ordered Sn0.25Si0.75C [P-43m], at 12 GPa by GFN1-xTB (tight binding) → atomic volume 11 Å³ per atom
ordered In0.5Al0.5Sb [P-4m2] by GW (G0W0@LDA) → theoretical lowest direct band-gap energy E_dir 1.051 eV
orthorhombic Tl-2201 [Cmce] by AM05 → density of states within about 0.4 eV of the Fermi energy 0.144 states/eV per atom
CHf4NS2 [P312] by PBE → E_form -1.5 eV per atom
NaCoZr2F11 [C2/m], -2% uniaxial strain along [010] by PBEsol → net magnetization 0.2 μ_B/atom
ordered Ga0.75Al0.25P [Amm2], -0.75% biaxial strain in the (001) plane by PBEsol → lattice parameter a 3.823 Å, b lattice parameter 7.644 Å, length of lattice vector c 10.96 Å, density 3.733 g/cm³, average distance from each atom to its closest neighbor 2.350 Å, shortest Al nearest-neighbour distance 2.353 Å
In5N6Y [P2/m] by HSE06 → theoretical lowest direct band-gap energy E_dir 1.020 eV
AsBiF2N2 [C2/c], +4.5% shear strain between [001] and [010] by PBE+D3(BJ) → theoretical lowest direct band-gap energy E_dir 2.185 eV
Mo3CrN4 [C2/m], at 10 GPa by HSEsol → largest local magnetic moment (spin contribution) 2.165 Bohr magnetons
HfTiO4 [P-421m], -1% uniaxial strain along [100] by PET-OMAD-S (machine-learned potential) → atomic volume 11 Å³ per atom
ordered ZrSi0.5Ge0.5 [Pmmm] by PBEsol (remark: doubtful) → Fermi-surface average of vF 3.817 10⁵ m/s
AsF6KRb2 [Fm-3m], +1.5% shear strain between [001] and [110] by PBEsol → E(ε) − E(0) 0.047 meV atom⁻¹, shear stress 0.045 GPa
AgLaPb5 [P4/mmm], +0.75% biaxial strain in the (001) plane by PBE → atomic volume 31 Å³ per atom
GeO4Te [Cmmm] by MACE-MPA-0+D3(BJ) (machine-learned potential) (remark: without LO-TO splitting) → top zone-centre optical mode 634 cm⁻¹
O3-NaRhO2 [R-3m] by GW (G0W0@PBE) → theoretical lowest direct band-gap energy E_dir 2.689 eV; vs experiment: band gap 1.8 eV (298 K, UV-vis diffuse reflectance)
Cu2IrP6Re [R-3], at 4 GPa by LDA → density of states within about 0.2 eV of the Fermi energy 0.446 states/eV per atom
La4HfZr2O12 [R-3], +1% uniaxial strain along [11-20] by PET-OMat-S (machine-learned potential) → E(ε) − E(0) 0.918 meV atom⁻¹, stress along the uniaxial loading direction (positive for tension) 2.090 GPa
BN6Sc5 [P3m1] by PBEsol → density 3.422 g/cm³, average distance from each atom to its closest neighbor 1.959 Å, lattice parameter a 3.454 Å, mean bond length between the Sc site and its 4 nearest neighbours 2.073 Å
SnSi3 [R3m] by SevenNet-0 (machine-learned potential) → GH 25.89 GPa, E_VRH 68.24 GPa, second-order elastic constant C11 104.9 GPa, second-order elastic constant C12 46.72 GPa, second-order elastic constant C13 40.75 GPa, second-order elastic constant C33 96.11 GPa
rocksalt lanthanum arsenide [Fm-3m] by PBEsol (remark: without LO-TO splitting) → top zone-centre optical mode 129 cm⁻¹
Ga2O6PbZr [R32] by PBEsol → density 7.871 g/cm³, average distance from each atom to its closest neighbor 2.021 Å, lattice parameter a 5.449 Å, length of lattice vector c 13.14 Å, mean bond length between the Pb site and its 3 nearest neighbours 2.390 Å
AlN [P63/mmc], started as NiAs type by SCAN → E_form -1.4 eV per atom; vs experiment: AlN (P63mc): formation enthalpy -318 kJ/mol (298 K, Kubaschewski thermochemical tables)
Cu2AsCl [P3m1] by PBEsol → atomic volume 17 Å³ per atom
Al2GaIn3Sb6 [P-4m2], +1% biaxial strain in the (001) plane by MACE-MPA-0 (machine-learned potential) → lowest q = 0 optical phonon frequency ν_opt (minus sign if imaginary) 34.94 cm⁻¹